Simulation summary

Task: estimate the DFT (PBE) result for MnFePt6 in Fm-3m.
Answer: volume 15.0 Å³ per atom

Task: estimate the PET-OMat-S (machine-learned potential) result for ZrNiSi2 in Pmn2_1 (uniaxially strained by -1.5% along [001]).
Answer: volume 14.4 Å³ per atom

Q: What does PET-OMat-S (machine-learned potential) give for ordered Hf1.5Zr1.5N2 in Cm (uniaxially strained by +1% along [001])?
A: The volume is 14.3 Å³ per atom.

Q: What does PBE+D3(BJ) give for AlB3P4 in P-6m2?
A: The volume is 17.5 Å³ per atom.

Task: estimate the DFT (PBEsol) result for TiCu in P-6m2.
Answer: volume 13.8 Å³ per atom
When TiCu (P4/mmm) is measured, the volume is 14.08 Å³/atom (diffraction).

Q: What does MACE-MPA-0 (machine-learned potential) give for PbHg6Te7 in R3m?
A: The volume is 38.6 Å³ per atom.

Q: What does MEAM (force field) give for MgAl3 in Cmmm (biaxial ε∥ = +1.5%, (001) plane)?
A: The volume is 18.5 Å³ per atom.

Task: estimate the WC result for ordered Si0.5Sn0.5 in F-43m.
Answer: volume 27.0 Å³ per atom

Q: What does rev-vdW-DF2 give for NbTiSe3Te in P3m1 (biaxial ε∥ = +0.75%, (0001) plane)?
A: The volume is 22.8 Å³ per atom.

Q: What does SevenNet-l3i5 (machine-learned potential) give for gamma-TiAl in P4/mmm?
A: The volume is 16.2 Å³ per atom.

Task: estimate the DFT (PBE) result for TaTiC2 in R-3m (uniaxially strained by -2.4% along [1-100]).
Answer: volume 10.6 Å³ per atom

Q: What does DFT (PBE) give for ordered Hf0.5Zr0.5O2 in Pc (biaxial ε∥ = +0.75%, (100) plane)?
A: The volume is 12.0 Å³ per atom.

Q: What does revPBE+D3(BJ) give for PbCdI4 in P3m1?
A: The volume is 37.7 Å³ per atom.

Q: What does optB88-vdW give for CsNbF6 in R-3 (-1.5% uniaxial strain along [0001])?
A: The volume is 17.3 Å³ per atom.
As measured, unstrained CsNbF6 (R-3) has a volume of 18.22 Å³/atom (diffraction).

Task: estimate the PET-OMAD-S (machine-learned potential) result for Bi3InGa2N6 in P3m1.
Answer: volume 16.1 Å³ per atom

Q: What does DFT (PBEsol) give for Cu3Ag3Sn2 in Pmm2 (biaxial ε∥ = +1%, (001) plane)?
A: The volume is 16.3 Å³ per atom.

Task: estimate the MACE-MPA-0+D3(BJ) (machine-learned potential) result for KScSn2O6 in P4/mmm (at 8 GPa).
Answer: volume 12.4 Å³ per atom

Q: What does DFT (PBEsol) give for perovskite KZnF3 (uniaxially strained by -0.75% along [001])?
A: The volume is 13.2 Å³ per atom.
In experiments on unstrained KZnF3 (Pm-3m), the volume is 13.29 Å³/atom (diffraction).

Task: estimate the DFT (PBE) result for La5NiPb3 in P6_3/mcm.
Answer: volume 32.2 Å³ per atom

Task: estimate the PET-OMat-S (machine-learned potential) result for Ga4PAs3 in Amm2.
Answer: volume 23.1 Å³ per atom

Q: What does DFT (PBEsol) give for Ag in Fm-3m?
A: The volume is 16.6 Å³ per atom.
In experiments on it, the volume is 17.06 Å³/atom (diffraction).

Q: What does DFT (r2SCAN) give for PbCdS2 in I4/mcm?
A: The volume is 22.8 Å³ per atom.

Q: What does PBEsol+D3(BJ) give for TlAgSe in P4/mmm (at 15 GPa)?
A: The volume is 21.6 Å³ per atom.
Experiment gives TlAgSe (Pnma) at ambient pressure a volume of 25.11 Å³/atom (diffraction).

Task: estimate the DFT (PBE) result for S in P3121 (remark: doubtful).
Answer: volume 32.3 Å³ per atom
Experimentally, S (Fddd) has a volume of 25.52 Å³/atom (diffraction).